Y2TaNbO8 [C2], [010] axis strained uniaxially by +1.5%
functional: PBE
V/N: 12.6 Å³/atom

ordered Sn0.5Ge0.5S [R-3m]
functional: MACE-MPA-0 (machine-learned potential)
elastic stiffness c44: 41.23 GPa
Poisson's ratio from the Hill-averaged bulk and shear moduli: 0.325
v_L (polycrystal): 4.603 km/s
speed of sound (shear waves, polycrystal): 2.345 km/s
Debye temperature from elastic wave velocities: 276.8 K

Zr8CN7 [C2/m], [100] axis strained uniaxially by +1.2%
functional: PBE
DOS near E_F (about ±0.4 eV): 0.314 states/eV per atom
total energy per atom referenced to zero strain: 1.780 meV/atom
σ (uniaxial, tension positive): 4.058 GPa

tetragonal sodium niobate [P4/mbm], +1% biaxial strain parallel to (110)
functional: PBE
remark: doubtful
average electron effective mass: 0.42 m_0

CsHgF3 [Pm-3m], keeping the CsPbF3 lattice
functional: PBE
avg. NN distance r_NN: 2.656 Å
mean Hg-site bond distance (CN = 6): 2.453 Å

ScRe2SiC [Cmcm]
functional: PET-OMat-S (machine-learned potential)
bulk modulus B: 208 GPa

MnFePt2 [Pmmm]
functional: PBEsol
remark: not the ground state; doubtful: it includes the strain energy of another functional's geometry
formation energy: -0.16 eV atom⁻¹

Bi2RuTiO6 [R-3]
functional: MACE-MPA-0 (machine-learned potential)
V/N: 12.7 Å³/atom

Mn2ZnAl [P4/mmm], [001] axis strained uniaxially by -1.6%
functional: PBEsol
V/N: 12.7 Å³/atom

wilkmanite (trinickel tetraselenide) [C2/m], +4.5% biaxial strain parallel to (010)
functional: PBE
a-axis lattice constant: 12.52 Å
cell parameter along the b axis: 3.538 Å
cell parameter along the c axis: 6.489 Å
volumetric mass density: 6.590 g/cc
avg. NN distance r_NN: 2.444 Å
d_min(Ni–first shell): 2.396 Å
experiment: Ni3Se4 (C2/m): a = 12.15 Å (powder, diffraction, on the paper's own axes); unstrained Ni3Se4 (wilkmanite, C2/m): density 6.88 g/cm³

PtAgCuAl [Pmmm]
functional: LAK
DOS near E_F (about ±0.2 eV): 0.331 states/eV per atom
Fermi velocity averaged over the Fermi surface: 7.974 10⁵ m/s

Co3Cu [P-6m2]
functional: LDA
remark: doubtful: it includes the strain energy of another functional's geometry
formation energy: 0.08 eV atom⁻¹

zinc sulfide [P3m1], +2.4% biaxial strain parallel to (0001)
functional: Stillinger-Weber (force field)
total energy per atom referenced to zero strain: 6.617 meV/atom
half-trace of the in-plane stress tensor (compression negative): 2.320 GPa

YNbC2 [R-3m]
functional: MACE-MPA-0 (machine-learned potential)
Hill-averaged shear modulus G_H: 120.9 GPa
VRH Young's modulus: 303.4 GPa
elastic stiffness c11: 371.7 GPa
elastic stiffness c12: 120.5 GPa
elastic stiffness c13: 130.8 GPa
elastic stiffness c33: 346.1 GPa

TaWN2 [P-6m2], keeping the TaNbN2 lattice
functional: TPSS
DOS near E_F (about ±0.2 eV): 0.451 states/eV per atom
Fermi velocity averaged over the Fermi surface: 5.128 10⁵ m/s

ZrTi2Si2Ge [Cmmm], [100] axis strained uniaxially by -0.75%
functional: PBE
DOS near E_F (about ±0.2 eV): 0.574 states/eV per atom
total energy per atom referenced to zero strain: 0.432 meV/atom
σ (uniaxial, tension positive): -1.038 GPa

KRbSn2O3 [R-3m], +1.6% biaxial strain parallel to (0001)
functional: LDA
strain component in the direction normal to (0001): -0.394 %

H2ZrTeO6 [R-3], at 16 GPa
functional: r2SCAN
a-axis lattice constant: 4.568 Å
cell parameter along the c axis: 14.28 Å
volumetric mass density: 6.115 g/cc
avg. NN distance r_NN: 1.521 Å
d_min(H–first shell): 1.405 Å
distance from H to its farthest first-shell neighbor: 1.405 Å

PdNi [R-3m]
functional: revTPSS
remark: doubtful: it includes the strain energy of another functional's geometry
formation energy: 0.08 eV atom⁻¹

monoclinic hafnium oxide [P21/c], +3% biaxial strain parallel to (001)
functional: PET-OMat-S (machine-learned potential)
V/N: 12.1 Å³/atom
experiment: unstrained HfO2 (P21/c): volume 11.53 Å³/atom (diffraction)

AlBNP [P-6m2]
functional: rVV10
remark: doubtful: it relaxed to a cell whose proportions differ from the given one's by over 8%
elastic stiffness c33: 26.44 GPa
elastic stiffness c44: 5.32 GPa
Poisson's ratio from the Hill-averaged bulk and shear moduli: 0.255

Co2NiPt2CuAl6 [Pmm2], [001] axis strained uniaxially by +0.8%
functional: MACE-MPA-0 (machine-learned potential)
V/N: 13.0 Å³/atom

AgAsO3 [C2/c]
functional: PBE
remark: without LO-TO splitting
highest phonon wavenumber at q = 0 (without LO–TO splitting): 851 cm^-1

K3BiNb2O9 [P4mm], (001) in-plane biaxial strain of +3.6%, no out-of-plane cell relaxation
functional: rSCAN
theoretical energy band gap: 0.00 eV